{"compound": "4H-ZnS", "space_group": "P63mc, #186", "system": "uniaxial [0001] strain of +1.6%", "experimental value": "unstrained ZnS (4-layer polytype, P63mc): volume 19.81 Å³/atom (diffraction)", "method": "WC", "cell volume per atom [Å3/atom]": 19.2}
{"compound": "BaIrRhC2", "space_group": "I-4m2", "method": "HSE06", "elastic modulus C33 [GPa]": 187.8, "elastic modulus C44 [GPa]": 19.15, "Poisson's ratio from the Hill-averaged bulk and shear moduli": 0.312, "longitudinal acoustic velocity (polycrystalline average) [km s⁻¹]": 4.704, "aggregate shear-wave velocity V_S [km s⁻¹]": 2.458, "Debye characteristic temperature from elastic data [K]": 325.3}
{"compound": "NiPt", "space_group": "C2/m, #12", "experimental value": "Ni0.5Pt0.5 (alloy, Fm-3m): ordered moment 0.28 μB (for Ni, magnetic diffuse neutron scattering)", "method": "HSE06", "density of states within about 0.4 eV of the Fermi energy [states/eV per atom]": 0.292, "spin polarization near the Fermi level [%]": -8.30, "largest local magnetic moment (spin contribution) [μB]": 1.171}
{"compound": "InAlBP3", "space_group": "Cm", "method": "TASK", "calculated band gap E_g [eV]": 1.23}
{"compound": "SrAg2SiSTe3", "space_group": "Cm, #8", "method": "PBEsol", "G_VRH [GPa]": 9.06, "VRH Young's modulus [GPa]": 24.79, "Poisson's ratio from the Hill-averaged bulk and shear moduli": 0.367, "longitudinal acoustic velocity (polycrystalline average) [km s⁻¹]": 2.817, "aggregate shear-wave velocity V_S [km s⁻¹]": 1.290}
{"compound": "Sc2AlGaN4", "space_group": "R3m", "method": "PET-OMat-S (machine-learned potential)", "bulk modulus B [GPa]": 203}
{"compound": "Ba2AlTaO6", "space_group": "Fm-3m, #225", "method": "LDA", "effective mass of electrons [m0]": 0.85}
{"compound": "TiNbMo4", "space_group": "F-43m, #216", "method": "PBEsol", "lowest q = 0 optical phonon frequency ν_opt (minus sign if imaginary) [cm^-1]": 149.2}
{"compound": "RbIrSe2", "space_group": "R3m, #160", "system": "in the unit cell of KIrSe2", "method": "r2SCAN", "mean NN distance [Å]": 2.700, "mean bond length between the Rb site and its 16 nearest neighbours [Å]": 3.686}
{"compound": "TaWNb2C4", "space_group": "Pmm2", "method": "HSE12s+SOC", "density of states within about 0.2 eV of the Fermi energy [states/eV per atom]": 0.486}
{"compound": "Ba2SrCaCd", "space_group": "P4/mmm, #123", "method": "HSE06", "density of states within about 0.2 eV of the Fermi energy [states/eV per atom]": 1.352}
{"compound": "InSnS3", "space_group": "P-31m, #162", "method": "LDA", "calculated direct gap E_g,dir [eV]": 0.874}
{"compound": "TiSi3C4", "space_group": "P-4m2, #115", "system": "at 4 gigapascals", "method": "PBEsol", "cell volume per atom [Å3/atom]": 10.8}
{"compound": "CaScGe2", "space_group": "Amm2", "system": "on the lattice of YScGe2", "method": "MS-B86bl", "density of states within about 0.2 eV of the Fermi energy [states/eV per atom]": 0.568, "mean Fermi velocity ⟨v_F⟩ [10⁵ m/s]": 3.835}
{"compound": "cubic perovskite BaMoO3", "space_group": "Pm-3m", "system": "+3.6% biaxial strain in the (001) plane", "method": "PBEsol", "cell volume per atom [Å3/atom]": 13.6}
{"compound": "SnHfSSe3", "space_group": "Cm, #8", "method": "r2SCAN+D3(BJ)", "cell volume per atom [Å3/atom]": 24.9}